We ran rev-vdW-DF2 on an ultrathin sheet of NbZrS2Te2 [P2/m, monoclinic] (1L) and found that its work function φ is 4.91 eV. When the (010) facet of Ti3CrCN3 [Cm, monoclinic] (t_film = 7.5 Å) is calculated with r²SCAN (remark: doubtful), the work function φ is 3.68 eV. We ran GGA-PBE on the (110) surface of γ-TiAl [P4/mmm] (12.0 Å film) and found that its work function φ is 4.06 eV. When the (001) facet of fcc indium metal (t_film = 14.4 Å) is calculated with r²SCAN, the work function φ is 4.04 eV. In experiments on In (tetragonal, I4/mmm), the work function is 4.12 eV. When an ultrathin sheet of GeSb2Se4 (with +2.4% equibiaxial strain applied in the sheet plane) is calculated with rev-vdW-DF2, the work function φ is 5.94 eV. When the (110) facet of WMoSi4 [Cmme, orthorhombic] (t_film = 3.9 Å) is calculated with rSCAN, the work function φ is 5.07 eV. When the (111) facet of face-centered cubic metallic silver (t_film = 4.8 Å) is calculated with RPBE, the work function φ is 4.37 eV. Experiment gives the (111) surface of Ag (Fm-3m) a work function of 4.46 eV ((111) face). We ran r²SCAN on the (001) facet of Co2GeSi [P2_1, monoclinic] (t_film = 13.5 Å) and found that its work function φ is 4.59 eV. We ran MS2 on a sheet of HfTaSe4 and found that its work function φ is 4.97 eV. We ran GGA-PBE on the (11-20) facet of PtAg [P-6m2, hexagonal] (t_film = 8.4 Å) and found that its work function φ is 4.64 eV. When the (11-20) facet of anti-NiAs-type niobium(III) nitride (t_film = 4.4 Å) is calculated with GGA-PBE, the work function φ is 3.62 eV. When NbN (phase not stated) is measured, the work function is 3.92 eV. We ran PW91 on the (111) facet of L12 Fe3Pt (t_film = 8.5 Å) and found that its work function φ is 4.66 eV.